First-principles data

Formula, Space group, System, Theory, Calculated energy band gap [eV], expt.
MgCd₂Ir₉, #44, -, HSE12, 0.00, -
V₄CrFe, #123, "+2% biaxial strain in (001), no Poisson relaxation", GGA-PBEsol, 0.00, -
monoclinic hafnium oxide, #14, -, HSE, 5.62, "band gap 6.0 eV (monoclinic, approximate)"
Ba₂Zn₂SnAs, #187, lattice fixed to that of Ba₂Au₂SnAs, AM05, 0.00, -
cubic boron arsenide, -, uniaxial strain ∥ [001]: -3%, r²SCAN+D3(BJ)-ATM, 0.76, "unstrained BAs (zincblende, F-43m): band gap 1.82 eV"
Rb₂SrSnS₄, #121, -, HSEsol, 3.36, -
NbW2VC4, Cmm2, -, HSE12s+SOC, 0.00, -
Ag₄CaP₂, #166, -, GGA-PBEsol, 0.00, -
ordered InSb₀.₅As₀.₅, #123, -, HSE, 0.00, "InSb0.5As0.5 (alloy, zinc blende, F-43m): band gap 0.11 eV (film, 5 K, magneto-infrared transmission)"
TiTa₄Mo, #12, "+1.5% [100] uniaxial strain, lateral dimensions fixed", HSE, 0.00, -
Ti₂BTe, #166, -, HSE, 0.00, -
half-Heusler lanthanum platinum bismuthide, #216, -, WC, 0.00, -
WCoPt, #44, uniaxial strain ∥ [010]: -1%, GGA-PBEsol, 0.00, -
ordered Mg₀.₂Cd₀.₂Zn₀.₆S, #160, "biaxial ε∥ = -1%, (0001) plane", GGA-PBEsol, 1.72, -
Hg4ZnSe2Te3, R3m, -, GAM, 0.00, -
Rh2In3, P-3m1, -1.6% uniaxial strain along [0001], HISS, 0.00, -